cesium lutetium cadmium telluride CsLuCd2Te4 (P3m1)
functional: r²SCAN
average volume per atom: 37 Å3/atom

CaTa2NbO6 (Immm), species: H2O
functional: r²SCAN
negative of the reaction energy for H2O uptake: 2.75 eV per molecule
H2O uptake by weight in the first reaction step: 1.5 %

gadolinium copper nickel oxide GdCu2NiO6 (P-1)
functional: r²SCAN
remark: the magnetic order is undecided
net spin moment: 0.0 μ_B/atom

uranium cobalt beryllium silicide UCo2BeSi (P4/nmm)
functional: r²SCAN
remark: the magnetic order is undecided
net spin moment: 0.1 μ_B/atom

L12 Pt3In (Pm-3m)
functional: r²SCAN
net spin moment: 0.0 μ_B/atom

LiCrCl2F (Pmmm)
functional: r2SCAN+U
formation energy per atom: -1.7 eV per atom

sodium lanthanum selenide NaLaSe2 (R-3m)
functional: r²SCAN
energy to release solid Se: 3.28 eV per Se atom
first-step mass loss due to Se release: 8.2 %

Gd2OS2 (P21/c)
functional: r2SCAN+rVV10
incompressibility: 96 GPa

CrNbCl6 (C2/m)
functional: r2SCAN+U+rVV10
calculated min. direct gap: 0.68 eV

silver nickel fluoride AgNi2F6 (P21/c)
functional: a study of an altermagnet's splitting in HSE06 (with r2SCAN+rVV10's k-mesh correction)
HSE06 mean altermagnetic band splitting: 0.030 eV

potassium copper telluride KCuTe (P63/mmc)
functional: r²SCAN
D_calc: 4.45 g cm⁻³
energy above the lowest-energy combination of other phases: -4 meV atom⁻¹
atomisation energy per atom: 3.04 eV per atom

Cs2SiF6 (P-3m1)
functional: r²SCAN
average volume per atom: 17 Å3/atom
measured: Cs2SiF6 (Fm-3m): volume = 19.52 Å³/atom (diffraction)

sodium magnesium arsenide NaMgAs (P4/nmm)
functional: HSEsol
net spin moment: 0.0 μ_B/atom

ZrVF6 (Fm-3m)
functional: r2SCAN+U
D_calc: 3.13 g cm⁻³
energy above the lowest-energy combination of other phases: 2 meV atom⁻¹

BaHf(BO3)2 (R-3m)
functional: r2SCANh
calculated min. direct gap: 5.84 eV
D_calc: 5.57 g cm⁻³

potassium magnesium bismuth antimonide K2Mg2BiSb (P4mm)
functional: rev-vdW-DF2
formation energy per atom: -0.6 eV per atom